Calculated properties

We ran TM on MnAg3S4 (space group I-42m) and found that its calculated band gap E<sub>g</sub> is 0.00 eV.
When tetragonal Zn<sub>2</sub>AgGa intermetallic (space group P4/mmm, No. 123) is calculated with DFT-r2SCAN, the calculated band gap E<sub>g</sub> is 0.00 eV.
When LaGeN2F (space group Cmcm) is calculated with DFT-HSE06, the calculated band gap E<sub>g</sub> is 2.61 eV.
When rhombohedral Sn<sub>2</sub>Pb<sub>3</sub>Se<sub>4</sub>Te (space group R3m, No. 160) (+4.5% shear strain between [0001] and [1-100]) is calculated with LAK, the calculated band gap E<sub>g</sub> is 0.60 eV.
When Ni2Ag5 (space group C2/m) is calculated with DFT-r2SCAN, the calculated band gap E<sub>g</sub> is 0.00 eV.
We ran DFT-HSE06 on tetragonal copper indium aluminum sulfide CuIn<sub>4</sub>AlS<sub>8</sub> (space group P-42m, No. 111) and found that its calculated band gap E<sub>g</sub> is 1.73 eV.
We ran r2SCAN+SOC on Pt5Ag (space group Cmmm) (on the lattice of Pt5Cu) and found that its calculated band gap E<sub>g</sub> is 0.00 eV.
When Al6PAs5 (space group P-4m2) is calculated with PBEsol+D3, the calculated band gap E<sub>g</sub> is 1.25 eV.
When orthorhombic titanium gallium carbide Ti<sub>3</sub>GaC (space group Cmcm, No. 63) (-2.4% uniaxial strain along [001], other dimensions held) is calculated with AM05, the calculated band gap E<sub>g</sub> is 0.00 eV.
We ran GLLB-SC on Zn8SeTe7 (space group P3m1) and found that its calculated band gap E<sub>g</sub> is 1.30 eV.
We ran PBEsol+DMFT on orthorhombic titanium iron oxide TiFeO<sub>3</sub> (space group Amm2, No. 38) and found that its calculated band gap E<sub>g</sub> is 1.31 eV.
We ran HSEsol on tetragonal Ca<sub>5</sub>Mg intermetallic (space group P4/mmm, No. 123) and found that its calculated band gap E<sub>g</sub> is 0.00 eV.
Measurements on GaP (zinc-blende, F-43m) find a band gap of 2.3 eV (indirect). When hexagonal gallium(III) phosphide (space group P-6m2, No. 187) is calculated with MS-B86bl, the calculated band gap E<sub>g</sub> is 0.00 eV.
We ran DFT-HSE06 on AlNbO4 (space group I41md) (+0.75% shear strain between [001] and [100]) and found that its calculated band gap E<sub>g</sub> is 3.76 eV.
When LiRuF6 (space group P312) (+2.4% biaxial strain in the (0001) plane, other dimensions held) is calculated with DD-RSH-CAM, the calculated band gap E<sub>g</sub> is 7.88 eV.
We ran DFT (LDA) on hexagonal copper indium germanide Cu<sub>3</sub>In<sub>2</sub>Ge (space group P6/mmm, No. 191) (on the lattice of Ni3In2Ge) and found that its calculated band gap E<sub>g</sub> is 0.00 eV.
In experiments on KMgBi (P4/nmm), the band gap is 0.02 eV (single crystal, 5.2 K, scanning tunnelling spectroscopy). We ran DFT-PBEsol on KMgBi (space group P4/nmm) and found that its calculated band gap E<sub>g</sub> is 0.47 eV.
Measurements on MoO3 (orthorhombic alpha-MoO3, Pnma) find a band gap of 3.2 eV. When hexagonal molybdic oxide (space group P6<sub>3</sub>, No. 173) is calculated with DFT-PBEsol, the calculated band gap E<sub>g</sub> is 2.15 eV.
We ran DD-RSH-CAM on rhombohedral barium strontium yttrium oxide BaSr<sub>2</sub>Y<sub>4</sub>O<sub>9</sub> (space group R3, No. 146) and found that its calculated band gap E<sub>g</sub> is 6.57 eV.
Experimentally, BaTiO3 (perovskite, P4mm) has a band gap of 3.3 eV (approximate). We ran revTPSS on rhombohedral barium titanium oxide and found that its calculated band gap E<sub>g</sub> is 2.41 eV.
When In4Sb3Se (space group I-42m) is calculated with DFT-PBEsol, the calculated band gap E<sub>g</sub> is 0.00 eV.
We ran HSE12s on matlockite-type BaFCl (space group P4/nmm) and found that its calculated band gap E<sub>g</sub> is 6.97 eV.
Experiment gives ZrO2 (Fm-3m) a band gap of 5.8 eV (cubic fluorite, indirect). We ran DFT-HSE06 on cubic ZrO2 (space group Fm-3m) and found that its calculated band gap E<sub>g</sub> is 5.00 eV.
In experiments on Ba2In2O5 (Ima2), the optical gap is 2.94 eV (at an unstated temperature, by diffuse reflectance spectroscopy, on a polycrystal). We ran DFT-PBEsol on orthorhombic barium indium oxide (space group Ima2, No. 46) and found that its calculated band gap E<sub>g</sub> is 0.99 eV.